Calculated properties

PBEsol run on rhombohedral Ag3WO3F3 [R3] finished: volume = 14.1 A^3/atom
r2SCAN run on FeB-type hafnium monosilicide, at 5 GPa finished: volume = 16.4 A^3/atom; vs experimental value: HfSi (Pnma) at ambient pressure: volume 16.97 Å³/atom (diffraction)
r2SCAN run on orthorhombic KHg2AlS4 [I222], at 1.5 GPa finished: volume = 24.6 A^3/atom
LDA run on hexagonal bismuth tellurobromide [P6_3mc] finished: volume = 32.5 A^3/atom
r²SCAN+SOC run on Ta3Nb2Au [P4/mmm] finished: volume = 17.8 A^3/atom
SG4 run on trigonal Ag2SnF6 [P-31m] finished: volume = 15.5 A^3/atom
SevenNet-l3i5 (machine-learned potential) run on orthorhombic NiSc [Cmcm] finished: volume = 16.7 A^3/atom; vs experimental value: NiSc (Pm-3m): volume 15.94 Å³/atom (diffraction)
LDA run on tetragonal Zr2CuAs4 [P-4m2], (001)-plane biaxial strain: +1.5% finished: volume = 17.8 A^3/atom
HSE06 run on Al5Zn [P-6m2] finished: volume = 16.3 A^3/atom
PBEsol run on hexagonal RaPdO3 [P6_3mc] finished: volume = 15.5 A^3/atom
MACE-MPA-0 (machine-learned potential) run on rhombohedral CaIn2SnO6 [R3] finished: volume = 13.5 A^3/atom
r2SCAN run on tetragonal scheelite bismuth vanadate, [001] axis strained uniaxially by -1% finished: volume = 12.7 A^3/atom; vs experimental value: unstrained BiVO4 (Pbcn): volume 13.46 Å³/atom (diffraction)
LDA run on hexagonal V2NAs [P6_3/mmc] finished: volume = 11.1 A^3/atom
r2SCAN run on Sn7Ge6Si3 [Pm] finished: volume = 27.2 A^3/atom
HSE06 run on cubic Ba3AlO [Pm-3m] finished: volume = 32.7 A^3/atom
MS1 run on MgBeSn2P4 [I-4] finished: volume = 22.4 A^3/atom